We ran PBE on tetragonal HfSnSi2O8 in No. 119 and found that its ε(0) is 12.4.
When hexagonal WSeTe in No. 187 is calculated with PET-OMat-S+D3(BJ) (machine-learned potential), the configurational energy (P63mc ordering taken as zero) is 0.379 meV atom⁻¹.
When trigonal ordered Sc0.5In0.5N in No. 156 is calculated with MACE-MPA-0 (machine-learned potential), the bulk elastic modulus is 116 GPa.
We ran PBEsol on Li2RhGa in F-43m (+3% biaxial strain in the (001) plane) and found that its density of electronic states g(E) within roughly 0.2 eV on either side of the Fermi level is 0.334 states/eV per atom, its ⟨vF⟩ is 7.496 10⁵ m/s and its average of the two in-plane principal stresses (tension taken as positive) is 3.026 GPa.
Experiment gives LaN (Fm-3m) a volume of 18.30 Å³/atom (diffraction). We ran rSCAN on wurtzite lanthanum nitride and found that its atomic volume is 21.8 Å³/atom.
We ran GW (G0W0 from PBEsol) on orthorhombic ordered Mg0.75Hg0.25O in No. 65 and found that its computed bandgap is 1.76 eV.
We ran PBE on tetragonal Ba4PbSn5O15 in No. 123 (+2% equibiaxial strain in (001)) and found that its energy relative to the unstrained structure is 9.054 meV atom⁻¹ and its average of the two in-plane principal stresses (tension taken as positive) is 5.029 GPa.
When monoclinic Ag2TaNbO6 in No. 5 (fixed Na2TaNbO6 cell) is calculated with r2SCAN, the computed bandgap is 2.25 eV.
We ran PBE+D3(BJ) on monoclinic HfSnP2I2 in No. 6 and found that its E_form is -0.48 eV per atom.
Measurements on unstrained KTa0.5Nb0.5O3 (alloy) find a band gap of 3.6 eV. We ran HSE06@PBE on monoclinic K2TaNbO6 in No. 6 (-4.5% equibiaxial strain in (001)) and found that its computed bandgap is 3.78 eV.
When monoclinic Pt3NiSi4 in No. 6 (-1% equibiaxial strain in (001)) is calculated with PET-MAD-S 1.6 (machine-learned potential), the energy relative to the unstrained structure is 2.319 meV atom⁻¹ and the average of the two in-plane principal stresses (tension taken as positive) is -2.624 GPa.
In the lab, unstrained CuAlO2 (R-3m) shows a static permittivity of 5.5 (single crystal, along c, polarized infrared reflectance). We ran PBEsol on CuAlO2 in R-3m (on the lattice of CuRhO2) and found that its ε(0) is 11.0.
When monoclinic CsK3Hg4Sb4 in No. 10 (uniaxial [100] strain of +4.5%, laterally clamped) is calculated with PBE (remark: doubtful), the energy relative to the unstrained structure is 11.67 meV atom⁻¹.
We ran SevenNet-0 (machine-learned potential) on rhombohedral InGa2AlO6 in No. 146 and found that its lowest zone-center optical phonon frequency (negative if imaginary) is 140.7 cm^-1.
When Ag (Fm-3m) is measured, the volume is 17.05 Å³/atom (293 K, diffraction). We ran PET-OMAD-S (machine-learned potential) on cubic elemental silver in No. 225 and found that its atomic volume is 16.6 Å³/atom.
When trigonal Al2ScN3 in No. 156 (uniaxially strained by +1.5% along [1-100]) is calculated with AM05, the electron band mass is 0.82 m_e.
We ran MACE-MPA-0 (machine-learned potential) on tetragonal SrEuTi2O6 in No. 121 (remark: without LO-TO splitting) and found that its highest Γ-point phonon frequency is 753 cm^-1.
When monoclinic Fe2Pt3Ni in No. 10 ([001], [010] shear strain component = +4.5%) is calculated with revTPSS, the magnetic moment per atom is 1.34 μB per atom.
When hexagonal SrGaSn in No. 194 is calculated with vdW-DF-C09, the E_form is -0.67 eV per atom.
We ran rev-vdW-DF2 on rhombohedral B6N5As in No. 155 and found that its orientationally averaged effective hole mass (harmonic average) is 0.441 m_e.
We ran PET-OMat-S (machine-learned potential) on y-YDS (uniaxially strained by +1% along [100]) and found that its energy relative to the unstrained structure is 0.463 meV atom⁻¹ and its longitudinal stress in uniaxial tension (+) or compression (−) is 1.148 GPa.
We ran optB88-vdW on trigonal TaSnSe4 in No. 164 (+1.5% equibiaxial strain in (0001)) and found that its atomic volume is 25.6 Å³/atom.
We ran PBEsol on trigonal ordered Sc0.5Al0.5N in No. 164 (+0.75% equibiaxial strain in (0001)) (remark: without LO-TO splitting) and found that its highest Γ-point phonon frequency is 737 cm^-1.
We ran PBEsol+D3(BJ) on orthorhombic ordered AlP0.5As0.5 in No. 31 and found that its lowest zone-center optical phonon frequency (negative if imaginary) is 83.06 cm^-1.